Computed values

In experiments on In (I4/mmm), the mean surface energy is 0.6 J/m².
Task: estimate the WC result for the (001) surface of In in I4/mmm (15.7 Å film) (remark: doubtful: it includes the strain energy of another functional's geometry).
Answer: surface energy γ 0.5 J m-2

Task: estimate the PBEsol+U result for β-Cl3CrCs (remark: not the ground state).
Answer: net spin moment 0.8 Bohr magnetons per atom

Task: estimate the GGA-PBEsol result for the point defect V(Hf) (q = 0) in chromium titanium hafnium nitride CrTiHfN3 in Imm2, No. 44 (relative to the pure elements, supercell of 30 atoms) (remark: doubtful: it includes the strain energy of another functional's geometry).
Answer: formation energy 3.8 eV

Task: estimate the rigid-ion Morse (force field) result for MgZn2O3 in P3m1.
Answer: mean atomic volume 12 A^3/atom

Q: What does GGA-PBE give for the (010) surface of Sn5Sb in Cm (6.0 Å film)?
A: The nearest-neighbor distance averaged over all atoms is 3.092 Å, the distance between the top and bottom atomic planes of the slab is 3.935 Å and the shortest interatomic distance is 3.058 Å.

Q: What does SevenNet-l3i5 (machine-learned potential) give for the W-Mo compound WMo in Cmmm, No. 65?
A: The mean atomic volume is 16 A^3/atom.

As measured, CdZn3O4 (alloy, P63mc) has a band gap of 2.46 eV (film, near-band-edge luminescence).
Q: What does GGA-PBEsol give for the point defect V(O) (q = 0) (site 1 of 4) in cadmium zinc oxide CdZn3O4 in P3m1, No. 156 (32-atom simulation cell)?
A: The calculated width of the largest electronic gap close to EF is 1.186 eV and the calculated gap between the highest occupied and lowest unoccupied levels is 1.186 eV.

Q: What does LDA give for the (11-20) surface of gallium aluminum nitride GaAlN2 in P3m1, No. 156 (d_slab = 9.4 Å)?
A: The calculated Eg (direct) is 2.400 eV.

Task: estimate the GGA-PBEsol result for Sn substituting for Al in AlZn in P-6m2 (1 in 18) (remark: doubtful).
Answer: electronic DOS in a window of about ±0.4 eV centered on the Fermi energy 0.326 states/eV per atom

Task: estimate the SevenNet-0+D3(BJ) (machine-learned potential) result for the point defect O(i) (q = 0) in magnesium tin zinc oxide MgSn3Zn2O6 in Pm, No. 6 (relative to the pure elements, supercell of 24 atoms).
Answer: formation energy -2.9 eV

Task: estimate the vdW-DF2 result for the point defect Sb(Si) (next to 3 Si and 1 Sn) in tin silicide SnSi3 in R3m, No. 160 (1-in-21 replacement).
Answer: calculated width of the largest electronic gap close to EF 0.288 eV and calculated gap between the highest occupied and lowest unoccupied levels 0.000 eV

Experiment gives S2Ta (P63/mmc) a work function of 5.6 eV.
Q: What does vdW-DF-C09 give for a freestanding sheet of 2H-S2Ta (thickness 1 layer)?
A: The WF is 6.1 eV.

Task: estimate the LDA result for a (101) surface slab of barium copper arsenide BaCu2As2 (thickness: approx. 8 Å, indexing: ordered cell, substitution: Sb for outermost As) (remark: doubtful).
Answer: WF 4.8 eV

Task: estimate the r²SCAN result for a neutral Ge vacancy in a sheet of GeS (32-atom cell) (remark: doubtful).
Answer: E_vac − E_CBM 5.2 eV

Q: What does optB88-vdW give for the point defect N(C) in C2GeSi3 in I-4m2, No. 119 (1-in-10 replacement) (remark: doubtful: it includes the strain energy of another functional's geometry)?
A: The ΔE_sub is -0.3 eV.

Q: What does GGA-PBE give for the (10-10) surface of HfN in P63/mmc (5.4 Å film) (remark: doubtful: it includes the strain energy of another functional's geometry)?
A: The surface energy γ is 2.0 J m-2.

Q: What does PET-OMat-S (machine-learned potential) give for A15 AlMo3?
A: The bulk modulus is 211 GPa.

Task: estimate the GGA-PBEsol result for a neutral Zn-on-Ni antisite (next to 8 Fe and 4 Ni) in Fe2Ni3Zn in Pmmm (36-atom cell).
Answer: average outward movement of the atoms coordinating the defect site 0.028 Å and displacement d_max of the most displaced host atom 0.038 Å

Task: estimate the GGA-PBEsol result for the (100) surface of Ni-Fe compound Ni3Fe in I4/mmm, No. 139 (d_slab = 3.5 Å).
Answer: net spin moment 1.3 Bohr magnetons per atom

As measured, CuSn (P63/mmc) has a volume of 19.33 Å³/atom (diffraction).
Task: estimate the LDA result for NiAs-type CuSn.
Answer: mean atomic volume 18 A^3/atom

Task: estimate the rev-vdW-DF2 result for a neutral Mo vacancy in 2H-MoSe2 in P63/mmc (under +3.6% of biaxial strain in the (0001) plane, 24-atom cell).
Answer: calculated gap between the highest occupied and lowest unoccupied levels 0.000 eV

Task: estimate the GGA-PBEsol result for the (11-20) surface of tungsten titanium carbide WTi3C4 in R-3m, No. 166 (d_slab = 7.6 Å).
Answer: surface energy γ 3.6 J m-2

Task: estimate the r2SCAN+D3(BJ) result for a freestanding sheet of CrGeTe3 in R-3, No. 148 (thickness 1 layer).
Answer: nearest-neighbor distance averaged over all atoms 2.584 Å, vertical height h between the lowest and highest atoms 3.473 Å and unit-cell parameter a 6.851 Å

Task: estimate the GGA-PBE result for the point defect Cd(Al) (site 2 of 2) in scandium indium aluminum nitride ScInAl4N6 in Cm, No. 8 (8.33% Cd doping).
Answer: calculated width of the largest electronic gap close to EF 2.136 eV and calculated gap between the highest occupied and lowest unoccupied levels 0.088 eV

Q: What does GGA-PBE give for the point defect Ga(Si) in calcium manganese silicide CaMnSi in P4/nmm, No. 129 (1-in-8 replacement)?
A: The electronic DOS in a window of about ±0.4 eV centered on the Fermi energy is 0.750 states/eV per atom, the spin polarisation near the Fermi level is -21.61 %, the total magnetization of the cell is 15.96 μB and the max. atomic spin moment ms is 2.292 μB.

Q: What does LDA give for Nb4CN3 in Cmm2 (remark: doubtful: the average over energy may be far from the value at the Fermi level itself, and can even change the other way)?
A: The electronic DOS in a window of about ±0.4 eV centered on the Fermi energy is 0.340 states/eV per atom.

Q: What does MACE-MPA-0 (machine-learned potential) give for Na8O10SeTe in P1, No. 1?
A: The bulk modulus is 52 GPa.

Q: What does PBE+D3(BJ) give for a sheet of CuSn3O4 in Pmm2 (1 layer)?
A: The cleavage energy is 0.4 J m-2.

Task: estimate the revPBE+D3(BJ) result for a freestanding sheet of GeP in C2/m, No. 12 (thickness of 2 layers) (remark: doubtful: the k-mesh, or the interpolation on it, may be too coarse).
Answer: ionisation energy 4.9 eV

Task: estimate the GGA-PBE result for the (110) surface of Nb5CN4 in I4/m (4.9 Å film).
Answer: WF 3.5 eV

Task: estimate the vdW-DF-cx result for NbS3TeW in Pmm2, No. 25.
Answer: electronic DOS in a window of about ±0.4 eV centered on the Fermi energy 0.464 states/eV per atom

Task: estimate the r²SCAN result for the (010) surface of hafnium tantalum carbide HfTa2C3 in Immm, No. 71 (d_slab = 6.7 Å).
Answer: WF 3.3 eV